Simulation summary

| compound | symmetry | case | method | remark | result | experimental value |
|---|---|---|---|---|---|---|
| MgCdZn3Te5 | Imm2, #44 | - | PET-MAD-S 1.6 (machine-learned potential) | - | lowest optical phonon at the zone centre (negative if imaginary) 34.13 cm⁻¹; mean lattice thermal conductivity at 300 K 7.366 W/(m K); mean lattice thermal conductivity at 300 K with a single isotope of each element 7.597 W/(m K) | - |
| CoCu2 | C2/m, #12 | - | PET-OMat-S (machine-learned potential) | - | volume 11.6 Å³/atom | - |
| Cd2HgZn3S6 | P3m1, #156 | (10-10) plane strained biaxially by -1% | PBEsol | - | lowest optical phonon at the zone centre (negative if imaginary) 22.67 cm⁻¹ | - |
| Ti3FeRh2 | P4/mmm, #123 | - | PBEsol+SOC | doubtful | density of states within about 0.2 eV of the Fermi level 0.910 states/eV per atom | - |
| HgCd2STe2 | Cm, #8 | - | r2SCAN | - | mean distance from the Hg site to its first shell of neighbours 2.592 Å | - |
| Al5P2AsBi2 | I-4m2 | - | HISS | - | volume 24.8 Å³/atom | - |
| wurtzite SiGe | P63mc | - | PBEsol | - | highest zone-centre vibration of the computed cell 404.1 cm⁻¹ | - |
| BaAg2As2 | I4/mmm, #139 | - | PBEsol+D3(BJ) | - | volume 21.6 Å³/atom | volume 23.02 Å³/atom (295 K, diffraction) |
| Li2LaBiTe4 | P2/m, #10 | - | rMS-RPBEl | - | volume 31.2 Å³/atom | - |
| SrTe2 | I4/mcm | - | r2SCAN-L | - | calculated band gap 0.52 eV | - |
| BaCu2O4 | I41/a, #88 | - | PET-OMat-S (machine-learned potential) | - | bulk modulus 103 GPa | - |
| SrSc2O4 | Fd-3m | on the lattice of CaSc2O4 | mBJ | - | calculated smallest direct gap 5.463 eV | - |
| Ag2CdSnSTe3 | Cm, #8 | uniaxial strain ∥ [010]: -1% | PBEsol | - | volume 30.2 Å³/atom | - |
| MgAg2Sn | P4/mmm, #123 | - | HSE06 | - | lowest optical phonon at the zone centre (negative if imaginary) 72.12 cm⁻¹ | - |
| TiAu5 | Cmmm, #65 | at p = 20 GPa | r2SCAN | - | net moment 0.15 μB/atom | - |
| BaWAs3 | C2/m, #12 | - | PET-OMAD-S (machine-learned potential) | - | volume 28.0 Å³/atom | - |